Simulation summary

crystal; symmetry; theory; result; experiment
EuC2; I4/mmm; HSE06; net moment 2.3 μB per atom; EuC2 (C2/c): saturation moment per atom = 2.233 μB (ceramic, 2.5 K, vibrating sample magnetometry up to 14 T)
Fe2Co3Ir7; Cmmm; AM05; "density of states within about 0.4 eV of the Fermi level 1.259 states/eV per atom; spin polarisation near the Fermi level -4.37 %; largest spin moment on one atom 2.514 μB"; -